Calculated properties

| Compound | Symmetry | Case | Functional | Result | experiment |
|---|---|---|---|---|---|
| Hf3SSe2Te3 | P3m1 | - | r²SCAN+rVV10 | unit-cell edge length a 3.831 Å; cell parameter along the c axis 19.42 Å; crystallographic density Dx 7.456 g/cm^3; mean nearest-neighbour (NN) spacing 2.734 Å | - |
| NaAg3HfTe4 | #215 | - | PBEsol | unit-cell edge length a 6.541 Å; crystallographic density Dx 6.143 g/cm^3; mean nearest-neighbour (NN) spacing 2.766 Å | - |
| Pu2O2S | P-3m1 | - | PBEsol | unit-cell edge length a 3.811 Å; cell parameter along the c axis 6.542 Å; crystallographic density Dx 11.14 g/cm^3; mean nearest-neighbour (NN) spacing 2.399 Å; shortest S–neighbor distance in the first coordination shell 2.839 Å; first-shell S bond distance (max.) 2.839 Å | a = 3.926, c = 6.769 Å (Ce2O3 type), density 9.95 g/cm³ (X-ray) |
| Ba2SnTe3 | #15 | -0.75% biaxial strain in the (001) plane | HSE06 | unit-cell edge length a 15.19 Å; unit-cell edge length b 6.902 Å; cell parameter along the c axis 9.714 Å; crystallographic density Dx 5.337 g/cm^3; mean nearest-neighbour (NN) spacing 3.236 Å; shortest Ba–neighbor distance in the first coordination shell 3.450 Å | - |
| BeTe | F-43m | +1.6% biaxial strain in the (111) plane | HSE06 | unit-cell edge length a 5.679 Å; crystallographic density Dx 4.956 g/cm^3; mean nearest-neighbour (NN) spacing 2.439 Å; shortest Be–neighbor distance in the first coordination shell 2.439 Å; first-shell Be bond distance (max.) 2.466 Å; lattice strain Δd/d0 of the (111) planes -0.596 % | unstrained BeTe (F-43m): density 5.09 g/cm³; unstrained BeTe (sphalerite, F-43m): a = 5.626 Å (298 K) |
| 2H-silver aluminum oxide | - | - | HSE06 | unit-cell edge length a 2.889 Å; cell parameter along the c axis 12.22 Å; crystallographic density Dx 6.276 g/cm^3; mean nearest-neighbour (NN) spacing 1.966 Å | a = 2.896, c = 12.219 Å (2H, single crystal, X-ray diffraction) |
| CsY2TlTe4 | #187 | +2.4% biaxial strain in the (0001) plane | HSE06 | unit-cell edge length a 4.585 Å; cell parameter along the c axis 16.82 Å; crystallographic density Dx 5.559 g/cm^3; mean nearest-neighbour (NN) spacing 3.263 Å; shortest Tl–neighbor distance in the first coordination shell 3.534 Å; first-shell Tl bond distance (max.) 3.534 Å | - |
| Ba6Bi3O2 | #139 | - | r²SCAN | unit-cell edge length a 5.341 Å; cell parameter along the c axis 28.55 Å; crystallographic density Dx 6.046 g/cm^3; mean nearest-neighbour (NN) spacing 2.912 Å | - |
| Ba2IrPtIn4 | Amm2 | +1% uniaxial strain along [010] | r²SCAN | unit-cell edge length a 8.055 Å; unit-cell edge length b 4.561 Å; cell parameter along the c axis 11.62 Å; crystallographic density Dx 8.718 g/cm^3; mean nearest-neighbour (NN) spacing 2.888 Å; shortest Ba–neighbor distance in the first coordination shell 3.128 Å | - |
| ordered Sn0.5Ge0.5Se | #6 | +0.75% uniaxial strain along [010] | r²SCAN+rVV10 | unit-cell edge length a 9.037 Å; unit-cell edge length b 3.999 Å; cell parameter along the c axis 11.31 Å; crystallographic density Dx 5.675 g/cm^3; mean nearest-neighbour (NN) spacing 2.630 Å; shortest Se–neighbor distance in the first coordination shell 2.539 Å | - |
| ordered In0.5Ga0.5S0.25Se0.75 | #6 | -2.4% biaxial strain in the (001) plane | HSE06+D3 | unit-cell edge length a 6.515 Å; unit-cell edge length b 3.733 Å; cell parameter along the c axis 8.743 Å; crystallographic density Dx 5.141 g/cm^3; mean nearest-neighbour (NN) spacing 2.436 Å; shortest S–neighbor distance in the first coordination shell 2.343 Å | - |
| ordered Mo0.25W0.75Te2 | #44 | -2% biaxial strain in the (010) plane | r²SCAN+rVV10 | unit-cell edge length a 3.475 Å; unit-cell edge length b 28.75 Å; cell parameter along the c axis 6.019 Å; crystallographic density Dx 9.211 g/cm^3; mean nearest-neighbour (NN) spacing 2.713 Å; shortest W–neighbor distance in the first coordination shell 2.712 Å | - |
| W2Mo2NbCrC6 | #8 | - | r²SCAN | unit-cell edge length a 5.820 Å; unit-cell edge length b 5.616 Å; cell parameter along the c axis 7.675 Å; crystallographic density Dx 10.47 g/cm^3; mean nearest-neighbour (NN) spacing 2.156 Å; angle β between the conventional lattice vectors a and c 100.9 ° | - |
| Al4GaN4As | #119 | -1.5% uniaxial strain along [001] | r²SCAN | unit-cell edge length a 3.287 Å; cell parameter along the c axis 23.02 Å; crystallographic density Dx 4.121 g/cm^3; mean nearest-neighbour (NN) spacing 1.968 Å; shortest As–neighbor distance in the first coordination shell 2.345 Å; first-shell As bond distance (max.) 2.345 Å | - |
| RhCo7 | Fm-3m | - | PBEsol | unit-cell edge length a 7.051 Å; crystallographic density Dx 9.767 g/cm^3; mean nearest-neighbour (NN) spacing 2.493 Å | - |
| Mn3B4 | #71 | -2.4% biaxial strain in the (100) plane | PBEsol | unit-cell edge length a 2.992 Å; unit-cell edge length b 2.868 Å; cell parameter along the c axis 12.33 Å; crystallographic density Dx 6.530 g/cm^3; mean nearest-neighbour (NN) spacing 1.884 Å; shortest B–neighbor distance in the first coordination shell 1.674 Å | Mn3B4 (Immm): a = 2.96, b = 3.032, c = 12.86 Å (diffraction, on the paper's own axes); unstrained Mn3B4 (Immm): density 6.12 g/cm³ |